ThSbTe in P4/nmm | TPSS | D(E) averaged from about 0.2 eV below to about 0.2 eV above EF: 0.479 states/eV per atom
Cu2PbSnTe4 in I-4 | PBE+D3 | D(E) averaged from about 0.2 eV below to about 0.2 eV above EF: 0.512 states/eV per atom
bcc Ta, uniaxially strained by +2.4% along [110], zero transverse strain | BLYP | D(E) averaged from about 0.2 eV below to about 0.2 eV above EF: 1.484 states/eV per atom | mean magnitude of the group velocity on the Fermi surface: 5.504 10⁵ m/s | strain energy Es: 8.578 meV per atom | uniaxial normal stress (compression negative): 5.583 GPa
ScSbSe3 in Immm | DFT (PBE) | D(E) averaged from about 0.2 eV below to about 0.2 eV above EF: 0.514 states/eV per atom
PdCoB2 in P21/m | SCAN | D(E) averaged from about 0.2 eV below to about 0.2 eV above EF: 0.458 states/eV per atom
ZrTe2, sheet, +1% uniaxial strain along a shortest lattice vector, other dimensions held | DFT (PBE) | D(E) averaged from about 0.2 eV below to about 0.2 eV above EF: 0.286 states/eV per atom | strain energy Es: 0.228 meV per atom | uniaxial stress (tension positive): 0.335 N/m
fcc Au, P = 8 GPa | DFT (r2SCAN) | D(E) averaged from about 0.2 eV below to about 0.2 eV above EF: 0.258 states/eV per atom | mean magnitude of the group velocity on the Fermi surface: 14.56 10⁵ m/s | ħω_p (directional average): 9.456 eV | ρ × λ (directional average): 8.126 10⁻¹⁶ Ω m²; vs measured: Au (Fm-3m) at ambient pressure: plasma energy = 9.02 eV (Drude fit to measurements, epsilon infinity taken as 1)
Mn2AlB2 MAB phase in Cmmm | DFT (PBEsol) | D(E) averaged from about 0.2 eV below to about 0.2 eV above EF: 0.553 states/eV per atom | electron spin polarization in an energy window around EF: 28.26 % | maximum local spin moment: 0.394 μ_B; vs measured: ordered moment = 0.71 μB (for Mn, at 1.6 K, by neutron diffraction)
Ta2Se5 in Cmmm, P = 0.5 GPa | LAK (remark: doubtful: the average over energy may be far from the value at the Fermi level itself, and can even change the other way) | D(E) averaged from about 0.2 eV below to about 0.2 eV above EF: 0.551 states/eV per atom
TiTaGe2 in Pmm2, on the lattice of TiTaSi2 | DFT (r2SCAN) | D(E) averaged from about 0.2 eV below to about 0.2 eV above EF: 0.472 states/eV per atom | mean magnitude of the group velocity on the Fermi surface: 5.793 10⁵ m/s
NaTl-type LiAl, ε_biax = -2% in the (111) plane | DFT (PBEsol) | D(E) averaged from about 0.2 eV below to about 0.2 eV above EF: 0.172 states/eV per atom | mean magnitude of the group velocity on the Fermi surface: 5.558 10⁵ m/s | strain energy Es: 5.583 meV per atom | mean biaxial stress (tension positive): -2.894 GPa
ZrMoSTe3 in P3m1 | r2SCAN+rVV10 (remark: doubtful) | D(E) averaged from about 0.2 eV below to about 0.2 eV above EF: 0.251 states/eV per atom
Hg2Bi in Fd-3m | DFT (PBEsol) | D(E) averaged from about 0.2 eV below to about 0.2 eV above EF: 0.522 states/eV per atom
MnFePd3Co3 in P2/m | DFT (PBEsol) | D(E) averaged from about 0.2 eV below to about 0.2 eV above EF: 0.958 states/eV per atom | electron spin polarization in an energy window around EF: -48.50 % | maximum local spin moment: 3.254 μ_B
WVC2 in Pmm2 | vdW-DF-C09 | D(E) averaged from about 0.2 eV below to about 0.2 eV above EF: 0.723 states/eV per atom | mean magnitude of the group velocity on the Fermi surface: 3.036 10⁵ m/s
CrNbCSi in R3m, ε_biax = -0.8% in the (0001) plane | DFT (PBE) | D(E) averaged from about 0.2 eV below to about 0.2 eV above EF: 0.881 states/eV per atom | mean magnitude of the group velocity on the Fermi surface: 2.702 10⁵ m/s | electron spin polarization in an energy window around EF: -16.33 % | maximum local spin moment: 0.435 μ_B
Li3Sb in P4/mmm | DFT (PBEsol) | D(E) averaged from about 0.2 eV below to about 0.2 eV above EF: 0.457 states/eV per atom | mean magnitude of the group velocity on the Fermi surface: 5.550 10⁵ m/s
AgGaTeSe in Pm | DFT-LDA | D(E) averaged from about 0.2 eV below to about 0.2 eV above EF: 0.392 states/eV per atom
Fe3Co2Mn in Cmmm | DFT (PBE) | D(E) averaged from about 0.2 eV below to about 0.2 eV above EF: 0.760 states/eV per atom | electron spin polarization in an energy window around EF: 27.16 % | maximum local spin moment: 2.662 μ_B
H2TaVS6 in R3 | DFT (r2SCAN) | D(E) averaged from about 0.2 eV below to about 0.2 eV above EF: 0.275 states/eV per atom
MoReSe4, atomically thin sheet | MS2 | D(E) averaged from about 0.2 eV below to about 0.2 eV above EF: 0.460 states/eV per atom
VMnN in I41md | DFT (PBE) (remark: doubtful) | D(E) averaged from about 0.2 eV below to about 0.2 eV above EF: 0.565 states/eV per atom | electron spin polarization in an energy window around EF: -30.32 % | maximum local spin moment: 1.693 μ_B
Au2Na in Fd-3m, keeping the Au2Pb lattice | DFT-LDA | D(E) averaged from about 0.2 eV below to about 0.2 eV above EF: 0.257 states/eV per atom
ScNbS4 in P2/m, +2.25% biaxial (100) strain at constant perpendicular cell length | rev-vdW-DF2 | D(E) averaged from about 0.2 eV below to about 0.2 eV above EF: 0.122 states/eV per atom | strain energy Es: 9.837 meV per atom | mean biaxial stress (tension positive): 3.313 GPa
Ag6ZnSi in Pmm2, +1.5% biaxial strain in the (001) plane | DFT (PBE) | D(E) averaged from about 0.2 eV below to about 0.2 eV above EF: 0.253 states/eV per atom | strain energy Es: 3.249 meV per atom | mean biaxial stress (tension positive): 1.970 GPa
InGaNAs in R3m, ε_biax = -1% in the (11-20) plane | DFT-LDA | D(E) averaged from about 0.2 eV below to about 0.2 eV above EF: 0.303 states/eV per atom | mean biaxial stress (tension positive): -1.033 GPa
KGeAsCl2 in P-6m2 | PW91 | D(E) averaged from about 0.2 eV below to about 0.2 eV above EF: 1.173 states/eV per atom
Cu2Sb3Sn in Amm2, P = 1.5 GPa | DFT (PBEsol) | D(E) averaged from about 0.2 eV below to about 0.2 eV above EF: 0.444 states/eV per atom
Fe3Rh in R-3m | DFT-LDA | D(E) averaged from about 0.2 eV below to about 0.2 eV above EF: 1.089 states/eV per atom | mean magnitude of the group velocity on the Fermi surface: 3.405 10⁵ m/s | electron spin polarization in an energy window around EF: -3.89 % | maximum local spin moment: 2.410 μ_B
rutile VO2 in P42/mnm, ε_biax = +0.8% in the (001) plane | DFT (PBEsol) | D(E) averaged from about 0.2 eV below to about 0.2 eV above EF: 0.522 states/eV per atom | maximum local spin moment: 1.005 μ_B | strain energy Es: 1.554 meV per atom | mean biaxial stress (tension positive): 3.506 GPa
Mg3SnSe2Te2 in Pmmm, under uniaxial strain of +2.25% in the [001] direction | DFT (PBE) | D(E) averaged from about 0.2 eV below to about 0.2 eV above EF: 0.063 states/eV per atom | strain energy Es: 3.123 meV per atom | uniaxial normal stress (compression negative): 1.684 GPa
CoCu2Sn in P4/mmm | DFT (PBEsol) | D(E) averaged from about 0.2 eV below to about 0.2 eV above EF: 0.709 states/eV per atom | mean magnitude of the group velocity on the Fermi surface: 3.502 10⁵ m/s | electron spin polarization in an energy window around EF: 5.22 % | maximum local spin moment: 0.150 μ_B